Computed values

[HISS+SOC] Si5Ge3 (P1): volume = 18.9 Å³/atom
[vdW-DF] monoclinic TiZrHf₂S₈ (Pm): volume = 23.8 Å³/atom
[DFT (PBEsol)] trigonal SnCd₂S₂Se (P3m1): volume = 21.8 Å³/atom
[r2SCAN meta-GGA] orthorhombic Ga₂InN₂As (Imm2), under biaxial strain of -1.5% in the (001) plane: volume = 15.8 Å³/atom
[r²SCAN+rVV10] chalcopyrite NaPN₂: volume = 10.7 Å³/atom; vs measured: volume = 10.78 Å³/atom (diffraction)
[PET-MAD-S 1.6 (machine-learned potential)] trigonal Cd₄Mg₂S₃Se₃ (P3m1): volume = 26.2 Å³/atom
[DFT-LDA] orthorhombic SnSi₅C₆ (Pmm2): volume = 11.0 Å³/atom
[DFT-LDA] orthorhombic AuPtIrMn (Pmmm) (remark: not the ground state): volume = 14.4 Å³/atom
[DFT-LDA] chalcopyrite ZnGeSb₂ (I4̄2d), under biaxial strain of -3% in the (001) plane: volume = 26.4 Å³/atom
[DFT (PBEsol)] orthorhombic AgRbCsSb (Ama2), under biaxial strain of -1.5% in the (001) plane: volume = 37.6 Å³/atom
[HSE06 hybrid DFT] trigonal Al₃RhTi₂ (P3m1): volume = 15.9 Å³/atom
[r2SCAN meta-GGA] ScZrSnC (P-6m2): volume = 18.1 Å³/atom
[TM] tetragonal ZnMg₃O₄ (P4/mmm), uniaxial [100] strain of -4.5%: volume = 9.2 Å³/atom
[r2SCAN meta-GGA] orthorhombic BiBa₂KO₅ (Immm), under biaxial strain of -1% in the (010) plane: volume = 18.6 Å³/atom
[DFT (PBEsol)] BaSrZn2O4 (Pmn21): volume = 14.4 Å³/atom
[DFT (PBEsol)] monoclinic Pt₅Ta (C2/m), under biaxial strain of +3% in the (001) plane: volume = 15.7 Å³/atom
[PET-OMat-S+D3(BJ) (machine-learned potential)] monoclinic ZrHf₂S₂Se₄ (C2/m), under biaxial strain of -2% in the (001) plane: volume = 22.9 Å³/atom
[SevenNet-l3i5 (machine-learned potential)] rhombohedral Lu₂OSeF₂ (R3̄m): volume = 14.8 Å³/atom
[HSE06+D3] La2H2ClI3 (P3m1): volume = 28.6 Å³/atom
[r²SCAN+D3(BJ)] rhombohedral LaSrNO (R3m): volume = 17.9 Å³/atom
[r2SCAN meta-GGA] rhombohedral GaZnSrBa (R3m): volume = 37.3 Å³/atom
[r2SCAN meta-GGA] rhombohedral ZnAl₂GeO₆ (R3): volume = 9.1 Å³/atom
[DFT-LDA] hexagonal MoN (P6₃/mmc), uniaxial [0001] strain of +1%: volume = 9.8 Å³/atom; vs measured: unstrained MoN (P63mc): volume = 10.01 Å³/atom (diffraction)
[optB86b-vdW] cubic Sn₂Ir (Fm3̄m): volume = 21.8 Å³/atom; vs measured: volume = 21.22 Å³/atom (diffraction)
[r²SCAN+D3(BJ)] monoclinic PtS₂Cl₂ (C2/m): volume = 20.7 Å³/atom
[DFT-LDA] Mg6GaSn (P4/mmm): volume = 20.9 Å³/atom
[LAK] Zr2CuSn (P4/mmm): volume = 20.7 Å³/atom
[HSE06 hybrid DFT] tetragonal CuPt₂W (P4/mmm), under biaxial strain of -1.5% in the (100) plane: volume = 14.1 Å³/atom
[r²SCAN+D3(BJ)] orthorhombic Ti₆Te₃Se (Amm2): volume = 20.9 Å³/atom
[PET-OMat-S (machine-learned potential)] monoclinic CaSr₃Se₈ (P2): volume = 29.2 Å³/atom
[HSE06 hybrid DFT] tetragonal MnAg₂GeS₄ (I4̄): volume = 22.5 Å³/atom
[DFT (PBEsol)] rhombohedral Zn₂Li₂PSb (R3m): volume = 18.0 Å³/atom